{"compound": "rhombohedral LaSc2BiO6", "space_group": "R3", "method": "DFT-PBEsol", "electron effective mass [m_e]": 0.68}
{"compound": "cubic CdAgZn2", "space_group": "Fm-3m", "method": "DFT-r2SCAN", "density of states within about 0.2 eV of the Fermi level [states/eV per atom]": 0.165, "mean Fermi velocity [10⁵ m/s]": 16.79}
{"compound": "ZrTi3NbN5", "space_group": "I4mm", "method": "PET-OMat-S (machine-learned potential)", "formation energy [eV/atom]": -1.58}
{"compound": "GeSn2S3Se3", "system": "two-dimensional (2D) nanosheet", "method": "DFT-PBE", "remark": "doubtful", "electron affinity [eV]": 5.59}
{"compound": "KBrF6", "space_group": "R-3", "method": "SevenNet-l3i5 (machine-learned potential)", "remark": "without LO-TO splitting", "highest zone-center phonon [cm-1]": 565, "experiment": "highest zone-centre phonon = 566 cm⁻¹ (powder, Raman spectroscopy at room temperature)"}
{"compound": "cubic ordered Sc0.75Al0.25N", "space_group": "Pm-3m", "method": "DFT-r2SCAN", "remark": "without LO-TO splitting", "highest zone-center phonon [cm-1]": 576}
{"compound": "trigonal MgCdSSe", "space_group": "P3m1", "system": "(10-10)-plane biaxial strain: -1.6%", "method": "DFT-PBE", "energy relative to the unstrained cell [meV/atom]": 3.024, "mean in-plane stress, positive in tension [GPa]": -1.151}
{"compound": "Hf3S4Se2", "space_group": "P-3m1", "system": "+2% biaxial strain in the (0001) plane", "method": "PBE+D3(BJ)", "remark": "without LO-TO splitting", "highest zone-center phonon [cm-1]": 314}
{"compound": "ScTaO4", "space_group": "Pnc2", "method": "DFT-r2SCAN", "calculated band gap [eV]": 4.12}
{"compound": "SrCa2Fe6O12", "space_group": "P-6", "method": "PBE+U", "lattice constant a [Å]": 9.417, "lattice constant c [Å]": 3.077}
{"compound": "Mo4S6SeTe", "space_group": "P3m1", "method": "DFT-HSE06", "calculated band gap [eV]": 0.64}
{"compound": "MgO", "method": "DFT-PBE", "calculated smallest direct gap [eV]": 4.490, "experiment": "band gap = 7.8 eV (direct)"}
{"compound": "orthorhombic CaI2", "space_group": "Pnnm", "system": "uniaxial strain ε = -0.8% along [010]", "method": "DFT (LDA)", "calculated smallest direct gap [eV]": 3.131}
{"compound": "trigonal Zn6SeS2Te3", "space_group": "P31m", "system": "(0001)-plane biaxial strain: +0.8%", "method": "DFT-PBEsol", "lowest optical phonon at the zone centre (negative if imaginary) [cm⁻¹]": 47.22}
{"compound": "HfZrN2", "space_group": "P4/nmm", "method": "DFT-PBEsol", "density of states within about 0.4 eV of the Fermi level [states/eV per atom]": 0.304}
{"compound": "monoclinic TaSbO5", "space_group": "C2/m", "method": "DFT-PBE", "remark": "doubtful", "hole mass (harmonic mean over directions) [m_e]": 2.309}
{"compound": "trigonal CaCuCrF6", "space_group": "P-31c", "method": "DFT-r2SCAN", "largest spin moment on one atom [μB]": 2.910}
{"compound": "CdI2-type MgI2", "method": "GW (G0W0 from PBE)", "calculated band gap [eV]": 5.20}
{"compound": "rutile-type ZrO2", "system": "(001)-plane biaxial strain: -0.75%", "method": "DFT-PBEsol", "static dielectric constant": 34.8, "experiment": "unstrained ZrO2 (phase not stated): static permittivity = 25 (approximate value)"}
{"compound": "NbSiC2", "space_group": "P63mc", "method": "DFT-r2SCAN", "formation energy [eV/atom]": 0.03}
{"compound": "rhombohedral Sc2MgO4", "space_group": "R3m", "method": "SevenNet-l3i5 (machine-learned potential)", "formation energy [eV/atom]": -3.20}
{"compound": "WS2", "space_group": "P63/mmc", "method": "GW (G0W0 from LDA)", "calculated band gap [eV]": 1.35, "experiment": "band gap = 1.3 eV (2H, bulk)"}
{"compound": "orthorhombic Fe5Ni3", "space_group": "Cmmm", "system": "(100)-plane biaxial strain: -1.2%", "method": "DFT (LDA)", "longest distance from Fe to its first shell of neighbours [Å]": 2.463, "strain normal to the (100) plane [%]": 0.658}
{"compound": "Ba5V2SbO10", "space_group": "Cm", "method": "PBE+U", "lattice constant a [Å]": 7.950, "lattice constant b [Å]": 8.070, "lattice constant c [Å]": 10.31, "β of the conventional cell [°]": 112.5}
{"compound": "CdHgAsCl", "space_group": "P3m1", "system": "at 0.5 GPa", "method": "DFT-PBEsol", "density of states within about 0.2 eV of the Fermi level [states/eV per atom]": 0.172}
{"compound": "mu-Nb6Fe7", "method": "DFT-PBE", "volume [Å³/atom]": 14.0}
{"compound": "Ga3PAs2", "space_group": "Imm2", "method": "PW91", "calculated band gap [eV]": 0.86}
{"compound": "V2NbMoO8", "space_group": "Cmmm", "method": "MS2", "density of states within about 0.4 eV of the Fermi level [states/eV per atom]": 0.275, "spin polarisation near the Fermi level [%]": 62.31, "largest spin moment on one atom [μB]": 1.517}
{"compound": "Ba2TiSnO6", "space_group": "Pmm2", "system": "+1% biaxial strain in the (010) plane", "method": "PET-OMat-S (machine-learned potential)", "volume [Å³/atom]": 14.3}
{"compound": "rocksalt NbC", "system": "cell parameters taken from NbN", "method": "DFT-r2SCAN", "elastic constant C44 [GPa]": 188.7, "Poisson's ratio (Hill average)": 0.240, "longitudinal speed of sound in a polycrystal [km/s]": 9.260, "transverse speed of sound in a polycrystal [km/s]": 5.415, "elastic Debye temperature [K]": 810.5, "experiment": "unstrained NbC (Fm-3m): Debye temperature = 790 K (calorimetric, T³ term of the low-temperature heat capacity); unstrained NbC (fcc, Fm-3m): Poisson's ratio = 0.21; unstrained NbC (rock salt, Fm-3m): C44 = 150 GPa (single crystal)"}
{"compound": "SnReS2Se2", "space_group": "P3m1", "system": "+1.5% biaxial strain in the (0001) plane", "method": "DFT-r2SCAN", "density of states within about 0.2 eV of the Fermi level [states/eV per atom]": 0.344}
{"compound": "10H-ZnS", "space_group": "P63mc", "system": "+1% biaxial strain in the (0001) plane", "method": "DFT-PBEsol", "calculated smallest direct gap [eV]": 2.004, "experiment": "unstrained ZnS (zincblende, F-43m): band gap = 3.68 eV (300 K)"}